Simulation summary

GLLB-SC predicts that Zn<sub>3</sub>STe<sub>2</sub> in No. 119 has a conduction-band effective mass of 0.13 m_e.
GGA-PBEsol gives ZnO in F-43m an isotropic Poisson ratio (VRH) of 0.377, a longitudinal wave velocity of the polycrystalline aggregate of 5.867 km s⁻¹, a S-wave velocity of the polycrystalline material of 2.608 km s⁻¹ and a Θ<sub>D</sub> (elastic) of 384.4 K. Measurements on ZnO (P63mc) find a longitudinal speed of sound of 6.33 km/s. Measurements on ZnO (wurtzite, P63mc) find a Poisson's ratio of 0.353 (Voigt average from measured single-crystal stiffnesses), a transverse speed of sound of 2.833 km/s (single crystal, 293 K, Hill average from single-crystal constants, ultrasonic pulse) and a Debye temperature of 416 K (calorimetric, low-temperature limit).
GGA-PBEsol predicts that D022 hafnium trialuminide has a lattice parameter a of 3.913 Å, a c lattice constant of 8.834 Å, a crystallographic density D<sub>x</sub> of 6.369 g/cm^3 and a ⟨d<sub>NN</sub>⟩ of 2.767 Å. In the lab, HfAl3 (I4/mmm) shows a = 3.893, c = 8.925 Å (D022).
DFT-LDA predicts that marcasite-type osmium diantimonide has a computed smallest direct gap of 0.757 eV.
r2SCAN meta-GGA gives Zr3MoN4 in P-6m2 a heat of formation of -1.41 eV per atom.
GGA-PBEsol gives MgZnO2 in P3m1 a lattice parameter a of 3.267 Å, a c lattice constant of 5.130 Å, a crystallographic density D<sub>x</sub> of 4.261 g/cm^3, a ⟨d<sub>NN</sub>⟩ of 1.973 Å, a shortest center-to-vertex distance in the O coordination polyhedron of 1.965 Å and a largest O–ligand distance in the first coordination shell of 1.989 Å.
r2SCAN meta-GGA gives ScSe (scandium monoselenide) in No. 194 a DOS near E<sub>F</sub> (about ±0.2 eV) of 0.586 states/eV per atom, a mean Fermi speed of 4.067 10⁵ m/s, a G<sub>VRH</sub> of 52.47 GPa, a Young's modulus E in the Hill approximation of 131.0 GPa, an elastic constant C<sub>11</sub> of 133.2 GPa and an elastic constant C<sub>12</sub> of 40.60 GPa.
r2SCAN meta-GGA gives TaZrN<sub>2</sub> in No. 187 a DOS near E<sub>F</sub> (about ±0.2 eV) of 0.358 states/eV per atom, a mean Fermi speed of 4.595 10⁵ m/s, a G<sub>VRH</sub> of 174.5 GPa, a Young's modulus E in the Hill approximation of 439.2 GPa, an elastic constant C<sub>11</sub> of 569.0 GPa and an elastic constant C<sub>12</sub> of 179.5 GPa.
GGA-PBEsol gives hexagonal La2O3 in P-3m1 (+1.2% biaxial strain in the (0001) plane) a lattice parameter a of 3.951 Å, a c lattice constant of 5.941 Å, a crystallographic density D<sub>x</sub> of 6.734 g/cm^3, a ⟨d<sub>NN</sub>⟩ of 2.436 Å, a shortest center-to-vertex distance in the O coordination polyhedron of 2.368 Å and a largest O–ligand distance in the first coordination shell of 2.705 Å. Experimentally, unstrained La2O3 (hexagonal A-type, P-3m1) has a = 3.938, c = 6.128 Å. Experimentally, unstrained La2O3 (hexagonal, P-3m1) has a density of 6.48 g/cm³ (X-ray cell dimensions).
GGA-PBEsol gives B<sub>2</sub>NP in No. 115 (+4.5% uniaxial strain along [001]) a B<sub>0</sub> of 207 GPa.
PW91 gives wurtzite boron nitride (at 6 GPa) a computed smallest direct gap of 8.335 eV. Measurements on BN (hexagonal (h-BN), P63/mmc) find a smallest direct gap of 6.45 eV (film, doped, 300 K, photocurrent excitation spectroscopy).
GGA-PBE predicts that GaSc<sub>2</sub>N<sub>3</sub> in No. 139 (-4.5% uniaxial strain along [001]) has a reciprocal of the direction-averaged inverse hole effective mass of 0.369 m_e.
r2SCAN meta-GGA gives A15 SnZr<sub>3</sub> a crystallographic density D<sub>x</sub> of 7.281 g/cm^3, a ⟨d<sub>NN</sub>⟩ of 2.901 Å, a lattice parameter a of 5.636 Å and a ⟨d⟩ from the Zr site to its 14 NNs of 3.275 Å. In the lab, SnZr3 (Pm-3n) shows a = 5.65 Å (A15, rapidly quenched).
r2SCAN meta-GGA predicts that ScAs (scandium arsenide) in No. 225 (on the lattice of ScSb) has a DOS near E<sub>F</sub> (about ±0.2 eV) of 0.088 states/eV per atom.
DFT-LDA predicts that gamma-copper(I) iodide in No. 216 has a computed bandgap of 1.18 eV. As measured, it has a band gap of 2.94 eV (300 K, direct).
GGA-PBEsol gives NbHfCN in No. 156 a wavenumber of the lowest-lying optical phonon at the Brillouin zone centre (negative if imaginary) of 163.7 1/cm, a basal-plane resistivity due to electron-phonon scattering at 300 K of 32.94 μΩ·cm, a phonon contribution to the c-axis resistivity at 300 K of 15.53 μΩ·cm, a λ<sub>ep</sub> of 0.286 and an electronic mean free path ℓ at 300 K of 12.91 nm.
GGA-PBE predicts that TiSiC<sub>2</sub> in No. 115 has a conduction-band effective mass of 0.50 m_e.
GGA-PBEsol predicts that Ag<sub>3</sub>OI in No. 221 has a heat of formation of -0.09 eV per atom.
PET-OMAD-S (machine-learned potential) predicts that CuTlSe2 in I-42d has an elastic constant C<sub>44</sub> of 26.77 GPa, an isotropic Poisson ratio (VRH) of 0.352, a longitudinal wave velocity of the polycrystalline aggregate of 3.352 km s⁻¹, a S-wave velocity of the polycrystalline material of 1.600 km s⁻¹ and a Θ<sub>D</sub> (elastic) of 183.0 K.
GLLB-SC gives rock salt calcium sulfide (+2.4% uniaxial strain along [001], other dimensions held) a computed smallest direct gap of 5.375 eV. Experiment gives unstrained CaS (NaCl structure, Fm-3m) a smallest direct gap of 5.34 eV (2 K, at X).
GGA-PBE gives Ti2CGe MAX phase in P63/mmc an average volume per atom of 13.5 Å^3/atom.
HSE06@PBE gives KS<sub>3</sub>Br in No. 160 a computed bandgap of 2.80 eV.
GGA-PBEsol gives TiW7 in Im-3m a lattice parameter a of 6.296 Å, a crystallographic density D<sub>x</sub> of 17.76 g/cm^3 and a ⟨d<sub>NN</sub>⟩ of 2.726 Å.
PBEsol on HSE06 bands + spin-orbit coupling gives PtHfSi in No. 216 (+0.75% biaxial strain in the (111) plane) an isotropic average of the electron mobility at T = 300 K of 54.31 cm²/Vs, an average in-plane electron mobility at 300 K (strain plane) of 56.15 cm²/Vs, a μ<sub>e</sub> at 300 K (⊥ strained plane) of 50.64 cm²/Vs, an orientation-averaged mobility of holes at 300 K of 167.3 cm²/Vs, an in-plane averaged hole mobility μ<sub>h</sub> (strained plane, T = 300 K) of 111.3 cm²/Vs and a hole mobility perpendicular to the strained plane at 300 K of 279.2 cm²/Vs.
GGA-PBEsol predicts that CuAu-I AlGaAs<sub>2</sub> (+2.4% biaxial strain in the (110) plane) (remark: without LO-TO splitting) has a highest optical phonon frequency at Γ of 359 1/cm.
r2SCAN meta-GGA gives B3 aluminum antimonide a heat of formation of -0.28 eV per atom. Experiment gives it a formation enthalpy of -50.4 kJ/mol (298 K).
GGA-PBEsol predicts that In<sub>2</sub>NP in No. 156 has an elastic constant C<sub>33</sub> of 169.8 GPa, an elastic constant C<sub>44</sub> of 26.67 GPa, an isotropic Poisson ratio (VRH) of 0.340, a Vickers hardness predicted by an empirical model of 4.668 GPa, a longitudinal wave velocity of the polycrystalline aggregate of 4.744 km s⁻¹ and a S-wave velocity of the polycrystalline material of 2.337 km s⁻¹.
r²SCAN+D4 predicts that Ga4SbP3 in P-43m has an average volume per atom of 21.9 Å^3/atom.
GGA-PBEsol predicts that AlNiCuTa in No. 99 has a ρλ figure of merit for basal-plane transport of 6.019 10⁻¹⁶ Ω m², a ρ × λ parallel to the c axis of 12.04 10⁻¹⁶ Ω m² and an isotropic Poisson ratio (VRH) of 0.335.
GGA-PBEsol gives alpha-beryllium sulfate (-1.2% biaxial strain in the (001) plane) a conduction-band effective mass of 0.61 m_e.
GW (G₀W₀@PBE) predicts that rock-salt BaS in Fm-3m (-0.75% biaxial strain in the (111) plane) has a computed smallest direct gap of 3.556 eV. When unstrained BaS (NaCl type, Fm-3m) is measured, the smallest direct gap is 3.94 eV (single crystal, 2 K, direct gap at X point).
GGA-PBEsol gives rhombohedral potassium niobate (-1.5% biaxial strain in the (0001) plane) (remark: doubtful) a reciprocal of the direction-averaged inverse hole effective mass of 1.445 m_e.